Computed values

Crystal; Space group; Case; experiment; Method; Result
ordered Sr₀.₅Ca₀.₅RuO₃; Imm2, #44; uniaxial strain ε = -1.5% along [100]; -; DFT-r2SCAN; net spin moment 0.4 μ_B/atom
KLiTe (potassium lithium telluride); P4/nmm, #129; -; volume 30.12 Å³/atom (diffraction); DFT-PBEsol; atomic volume 29 Å^3/atom